Computed values

At the PET-MAD-S 1.6 (machine-learned potential) level, ordered Sn<sub>0.25</sub>Ge<sub>1.75</sub>Pb (No. 156) shows a volume of 30.1 Å³ per atom.
At the DFT-r2SCAN level, TiSi4C5 (I-4m2) shows a volume of 10.9 Å³ per atom.
At the SevenNet-l3i5 (machine-learned potential) level, GaAlN2 (Cm) (+2.4% biaxial strain in the (001) plane) shows a volume of 11.5 Å³ per atom.
According to PET-OMat-S (machine-learned potential), ordered Sn<sub>0.4</sub>Si<sub>0.6</sub>C (No. 8) has a volume of 12.6 Å³ per atom.
At the PET-OMAD-S (machine-learned potential) level, Pb2HfSnO6 (Pmm2) shows a volume of 13.9 Å³ per atom.
According to GFN1-xTB (tight binding), Si<sub>7</sub>Ge<sub>3</sub>Sn<sub>4</sub> (No. 160) has a volume of 25.4 Å³ per atom.
At the SevenNet-l3i5 (machine-learned potential) level, Pb<sub>3</sub>ZrTi<sub>2</sub>O<sub>9</sub> (No. 123) shows a volume of 13.4 Å³ per atom.
According to Tersoff (force field), zinc-blende GaAs (No. 216) ((001) plane strained biaxially by -2.4%) has a volume of 21.9 Å³ per atom. In experiments on unstrained GaAs (F-43m), the volume is 22.59 Å³/atom (diffraction).
At the DFT (LDA) level, NbMoS3Se (P3m1) shows a volume of 18.2 Å³ per atom.
At the DFT (LDA) level, CuIn<sub>2</sub> (No. 225) shows a volume of 19.5 Å³ per atom.
At the DFT-PBEsol level, AlB2-type YSi<sub>2</sub> shows a volume of 18.6 Å³ per atom. Experiment gives YSi2 (P6/mmm) a volume of 17.53 Å³/atom (diffraction).
At the DFT-PBEsol level, LiInCl<sub>4</sub> (No. 166) (under an applied pressure of 6 GPa) shows a volume of 19.2 Å³ per atom.
According to PET-OMat-S (machine-learned potential), ordered Hf<sub>0.5</sub>Zr<sub>0.5</sub>Mo<sub>2</sub>N<sub>3</sub> (No. 156) ((0001) plane strained biaxially by +1.6%) has a volume of 10.9 Å³ per atom.
According to DFT-PBEsol, ordered Hf<sub>0.2</sub>Ti<sub>0.8</sub>N (No. 166) has a volume of 9.7 Å³ per atom.
At the WC level, Cs<sub>2</sub>AgAsI<sub>6</sub> (No. 225) (under an applied pressure of 2 GPa) shows a volume of 36.5 Å³ per atom.
At the SevenNet-0 (machine-learned potential) level, W3MoO12 (P4/mmm) (+0.5% biaxial strain in the (001) plane) shows a volume of 14.5 Å³ per atom.